Calculated properties

* MnMgO3 ilmenite: r2SCAN volume 10 Å³ per atom
* hexagonal FeSi [P6/mmm, hexagonal]: r2SCAN largest atomic moment 1.67 μB, magnetisation 0.00 T, size of the spin polarisation at Fermi level 0.00 %, lead of parallel spins over the best other order -22.1 meV per magnetic atom [experiment: FeSi (phase not stated): saturation moment per atom = 0.1 μB (5 K, disordered alloy, per Fe atom, magnetisation measurements)]
* orthorhombic V3NbO8 [Cmmm, orthorhombic]: HSE06 volume 10 Å³ per atom
* monoclinic AlMn3Sc2 [C2, monoclinic]: r2SCAN volume 18 Å³ per atom
* V3C [Cmcm]: r2SCAN volume 11 Å³ per atom
* hexagonal BaNaAs [P-62m, hexagonal]: r2SCAN volume 30 Å³ per atom
* monoclinic VLiF5 [C2/c, monoclinic]: a test of r2SCAN+U's magnetic order (no splitting calculated) (remark: not an altermagnet) mean altermagnetic splitting in HSE06 0.000 eV
* monoclinic SnHgAg2SeS3 [Cm, monoclinic]: r2SCAN theoretical band gap 0.2 eV
* monoclinic Sb2S [C2/m, monoclinic]: HSE06 theoretical band gap 0.0 eV
* orthorhombic Fe2MnB4 [Immm, orthorhombic], j: 0.4, double counting: fixed, bands: r2scan, kelvin: 600: r2SCAN+DMFT at 600 K with J = 0.4 eV and a fixed double counting, paramagnetic paramagnet's gap by DMFT 0.0 eV, paramagnet's largest lasting local moment along one axis by DMFT 0.58 μB, largest instantaneous local moment along one axis by DMFT 1.82 μB
* beta-UNa2O4 [Pbca, orthorhombic]: the RPA on the volume (on PBEsol's orbitals) volume by the RPA 14.54 Å³ per atom [experiment: UNa2O4 (Pccn): volume = 14.49 Å³/atom (diffraction)]
* tetragonal CdLi2GeS4 [I-4, tetragonal], (101) face: r2SCAN (remark: may be polar) surface energy 0.5 J/m²